DFT results

Calculations on Ag2KS3Sb (space group P-1) with LAK yield a cell length a of 6.971 Å, a lattice parameter b of 9.581 Å, a lattice parameter c of 11.161 Å, an α of 91.55 °, a unit-cell angle β of 93.21 ° and an interaxial angle gamma of 89.82 °. With r2SCAN+D4, we obtain for EuCd2P2 (europium cadmium phosphide) (space group P-3m1) an average volume per atom of 22.9 Å³ per atom. Calculations on the Os-Al compound OsAl2 (space group I4/mmm) with r2SCAN-L yield a heat of formation of -0.59 eV per atom. Calculations on cubic O3Sc2 (space group Ia-3) with revPBE yield a bulk modulus B of 158 GPa. Experiment gives it a bulk modulus of 189 GPa (powder, equation of state). Calculations on Br9Rb3Sb2 (space group P-3m1) with HSE06+D3 yield an average volume per atom of 34.9 Å³ per atom. Experiment gives it a volume of 37.89 Å³/atom (diffraction). With PET-MAD, Reuss's bound at 300 K, on a structure that the potential relaxed and DFT didn't, we obtain for fcc Ca (space group Fm-3m) a bulk modulus B of 17 GPa. When Ca (Fm-3m) is measured, the bulk modulus is 18.4 GPa (quoted experiment). Calculations on CoSb3 (cobalt antimonide) (space group Im-3) with LAK yield an average volume per atom of 24.7 Å³ per atom. Measurements on CoSb3 (Im-3) find a volume of 23.05 Å³/atom (diffraction). With DFT (PBE), we obtain for MnB4 (manganese boride) (space group P21/c) a cell length a of 5.434 Å, a lattice parameter b of 5.352 Å, a lattice parameter c of 5.467 Å and a unit-cell angle β of 114.77 °. As measured, it has a = 5.896, b = 5.367, c = 5.503 Å (monoclinic, P2_1/c setting, powder XRD, on the paper's own axes).